First-principles data

At the r²SCAN level, monoclinic Be2Li3NaTe3S (space group Cm, #8) shows an electron effective mass m* of 0.75 m0.
At the PET-OMat-S (machine-learned potential) level, chalcopyrite CuBS2 shows a V/N of 14 Å^3/atom.
According to optB88-vdW, tetragonal Mn2V (space group I4/mmm, #139) has a calculated bandgap of 0.0 eV.
In the lab, unstrained Ni3Pt (Cu3Au type (L1_2), ordered, Pm-3m) shows a saturation moment per atom of 0.38 μB (annealed, ordered; extrapolated to 0 K). At the DFT-LDA level, L12 Ni3Pt (space group Pm-3m, #221) ((110) in-plane biaxial strain of -1%) shows a net magnetization of 0.4 μB/atom.
According to GGA-PBEsol, CaSrAgGa (space group F-43m) has a formation energy of -0.3 eV atom⁻¹.
According to r2SCAN+D3(BJ), SnPt2Se6 (space group P-3m1) (+0.5% biaxial strain in the (0001) plane) has a density of electronic states g(E) within roughly 0.2 eV on either side of the Fermi level of 0.093 states/eV per atom, a strain energy per atom of 0.610 meV per atom and an average of the two in-plane principal stresses (tension taken as positive) of 0.812 GPa.
According to OFR2, tetragonal ZnPdLaSi2 (space group I-4m2, #119) has a calculated bandgap of 0.0 eV.
According to PET-MAD-S 1.6 (machine-learned potential), CdPtSn (space group F-43m) has a V/N of 22 Å^3/atom.
According to HSE, Ga3In2Bi5 (space group I-4m2) (+0.8% biaxial strain in the (100) plane) has a calculated bandgap of 0.0 eV.
According to HSE, orthorhombic Cu2KRbO2 (space group Amm2, #38) has a V/N of 23 Å^3/atom.
As measured, unstrained AgCl (Fm-3m) has a volume of 21.33 Å³/atom (diffraction). At the PET-OMAD-S (machine-learned potential) level, rock-salt AgCl (space group Fm-3m) (+1.6% uniaxial strain along [111]) shows a V/N of 20 Å^3/atom.
According to DFT-LDA, hexagonal dilithium peroxide (under biaxial strain of +2% in the (11-20) plane, other dimensions fixed) has a mean high-frequency relative permittivity of 3.153 and an isotropically averaged refractive index n(λ → ∞) of 1.776.
According to HSE, tetragonal RhZr2Mg (space group P4mm, #99) (at 6 GPa) has a calculated bandgap of 0.0 eV.
According to r²SCAN, vanadium aluminium carbide MAX phase ((11-20) in-plane biaxial strain of -1.5%) has a density of electronic states g(E) within roughly 0.2 eV on either side of the Fermi level of 0.529 states/eV per atom, a strain energy per atom of 6.932 meV per atom and an average of the two in-plane principal stresses (tension taken as positive) of -6.331 GPa.
According to GGA-PBEsol, Hg3Mg2Se5 (space group R3m) has a V/N of 28 Å^3/atom.
According to r²SCAN, rhombohedral AuMgSr2 (space group R3m, #160) has a 300 K lattice-scattering resistivity in the basal plane of 21.41 μΩ-cm, an e-ph resistivity at 300 K (I ∥ c) of 24.17 μΩ-cm, an electron-phonon coupling parameter of 0.309 and an electron MFP at 300 K of 8.833 nm.